Computed values

Crystal & Space group & Case & Method & Remark & Result & experiment \\
\hline
CdZnGe2Bi4 & I-4 & (001) biaxial strain, ε = -1.5% & MACE-MPA-0 (machine-learned potential) & - & lowest optical phonon frequency at Γ (imaginary shown as negative) 16.72 cm^-1 & - \\
Ba3MoO6 & C2/m & +2% biaxial strain in the (010) plane, other dimensions held & r²SCAN & - & mean nearest-neighbor separation 2.157 angstrom; shortest Ba nearest-neighbour distance 2.618 angstrom; longest Ba–neighbour distance in the first coordination sphere 2.821 angstrom & - \\
Cs5AuO2Te & P4/mmm & - & GGA-PBEsol & doubtful & effective mass of electrons 0.56 m_0 & - \\
MgO & R3m & - & PET-OMAD-S (machine-learned potential) & without LO-TO splitting & highest Γ-point phonon frequency 635 cm^-1 & MgO (rocksalt, Fm-3m): highest zone-centre phonon 396 cm⁻¹ (single crystal, 300 K, infrared spectroscopic ellipsometry) \\
InAlPSb & Pmm2 & (001) biaxial strain, ε = -1% & GGA-PBEsol & - & computed smallest direct gap 0.248 eV & - \\
Na4BaAs2 & R-3m & - & evGW@r2SCAN & - & computed smallest direct gap 1.621 eV & - \\
MgSbSeSI & C2/m & - & AK13 & - & directional harmonic mean hole mass ⟨1/m_h*⟩⁻¹ 1.401 m_0 & - \\
Be2Mg2Se3Te & R3m & +2% strain along the [1-100] axis, no transverse cell relaxation & GGA-PBEsol & doubtful & mean high-frequency relative permittivity 5.899; directionally averaged long-wavelength refractive index 2.429 & - \\
ordered Sn0.25Ge1.75C & P3m1 & +1% strain along the [11-20] axis, no transverse cell relaxation & PET-MAD-S 1.6 (machine-learned potential) & - & total energy per atom referenced to zero strain 0.999 meV per atom; uniaxial tensile stress (negative in compression) 2.003 GPa & - \\
KInCl2 & R-3m & - & PET-OMat-S (machine-learned potential) & - & lowest optical phonon frequency at Γ (imaginary shown as negative) -63.25 cm^-1 & - \\
Ba3SiO5 & I4/mcm & - & r2SCAN+D3(BJ) & - & lowest optical phonon frequency at Γ (imaginary shown as negative) 47.21 cm^-1; mean high-frequency relative permittivity 3.570; directionally averaged long-wavelength refractive index 1.889; double refraction (n_e − n_o) -0.013 & - \\
MgTiNi4 & F-43m & - & DFT-LDA & - & D(E) averaged from about 0.2 eV below to about 0.2 eV above E_F 0.673 states/eV per atom & - \\
CuSbTe & Pnma & - & r²SCAN & without LO-TO splitting & highest Γ-point phonon frequency 197 cm^-1 & - \\
CsNaMg2As2 & P4mm & - & r2SCAN+D4 & without LO-TO splitting & highest Γ-point phonon frequency 305 cm^-1 & - \\
LaH2I & P-3m1 & [11-20]–[0001] shear strain: +1.8% & vdW-DF3-opt2 & - & computed smallest direct gap 2.589 eV & - \\
LiIrS2 & R-3m & - & r²SCAN & - & average volume per atom 16.1 Å³/atom & - \\
NiPd5 & P-62m & - & SevenNet-l3i5 (machine-learned potential) & - & stiffness matrix element C44 32.45 GPa; ν (Hill average) 0.383; polycrystalline longitudinal elastic wave velocity v_l 4.578 km/s; transverse sound velocity v_t of the polycrystalline aggregate 1.997 km/s; Debye temperature from elastic constants 273.6 K & - \\
Cd3MnSe4 & R3m & - & DFT-LDA & not the ground state & net spin moment 0.62 μ_B/atom & - \\
Mo6AlSn & Pm-3 & - & GGA-PBEsol & - & computed energy band gap 0.00 eV & - \\
La3AlO & Pm-3m & +1.12% shear strain between [110] and [001] & r²SCAN & - & lowest optical phonon frequency at Γ (imaginary shown as negative) 90.20 cm^-1 & - \\
Mg3ScS4 & Cmmm & - & rev-vdW-DF2 & - & D(E) averaged from about 0.2 eV below to about 0.2 eV above E_F 0.357 states/eV per atom & - \\
Ta3W6NbCo2 & Immm & - & PET-OMat-S (machine-learned potential) & - & polycrystalline shear modulus in the Voigt-Reuss-Hill approximation 80.09 GPa; Hill-averaged Young's modulus 215.0 GPa; ν (Hill average) 0.342; polycrystalline longitudinal elastic wave velocity v_l 4.561 km/s; transverse sound velocity v_t of the polycrystalline aggregate 2.233 km/s; Debye temperature from elastic constants 296.4 K & - \\
TaPt & Amm2 & - & GGA-PBEsol & without LO-TO splitting & highest Γ-point phonon frequency 175 cm^-1 & - \\
IrRhPt10 & I4/mmm & +3% equibiaxial strain in (001), other strain components zero & HSE & - & D(E) averaged from about 0.4 eV below to about 0.4 eV above E_F 1.171 states/eV per atom; total energy per atom referenced to zero strain 45.36 meV per atom; half-trace of the in-plane stress tensor (compression negative) 14.86 GPa & - \\
LaAgZn2 & F-43m & - & HSE & - & computed energy band gap 0.00 eV & - \\
ordered PtSe1.2Te0.8 & P3m1 & +2.25% [11-20] uniaxial strain & DFT-LDA & - & D(E) averaged from about 0.4 eV below to about 0.4 eV above E_F 0.347 states/eV per atom & - \\
ordered Ga0.2Al0.8P & R3m & - & GAM & - & ΔE_f -0.08 eV atom⁻¹ & - \\
LaRhH6 & R-3m & - & r²SCAN & - & bulk modulus B 71 GPa & - \\
Sc3In2YN6 & Amm2 & - & r²SCAN & - & ΔE_f -1.34 eV atom⁻¹ & - \\
SrMgZnAl2 & Imm2 & - & SevenNet-l3i5 (machine-learned potential) & - & polycrystalline shear modulus in the Voigt-Reuss-Hill approximation 19.48 GPa; Hill-averaged Young's modulus 50.79 GPa; ν (Hill average) 0.304; polycrystalline longitudinal elastic wave velocity v_l 4.543 km/s; transverse sound velocity v_t of the polycrystalline aggregate 2.412 km/s; Debye temperature from elastic constants 282.4 K & - \\
TiW2N3 & R32 & - & GGA-PBEsol & - & ΔE_f -0.97 eV atom⁻¹ & - \\
BaPdF6 & Fm-3m & - & GGA-PBEsol & - & computed energy band gap 2.13 eV & - \\